Simulation summary

Compound & Symmetry & Case & Method & Result & expt. \\
\hline
rhombohedral RbSmO2 & R-3m & -1.5% strain applied along the [0001] axis & MACE-MPA-0 (machine-learned potential) & V/N 18.5 Å³ per atom & unstrained RbSmO2 (R-3m): volume 18.23 Å³/atom (diffraction) \\
trigonal W2V2STe7 & P3m1 & +2% (0001) biaxial strain, out-of-plane dimension fixed & PBEsol+DMFT & largest long-lived d-shell local moment in the paramagnetic state 0.828 Bohr magnetons; largest equal-time local magnetic moment of any d shell 2.034 Bohr magnetons; m*/m_band 1.826 & - \\
Pd2AuTl & P42/mmc & - & PET-OMat-S (machine-learned potential) & V/N 17.9 Å³ per atom & - \\
tetragonal ScNbO4 & I41/amd & - & DD-r²SCANH & calculated smallest direct gap 5.846 eV & ScNbO4 (monoclinic wolframite-type, P2/c): band gap 4.8 eV (powder, UV-vis diffuse reflectance) \\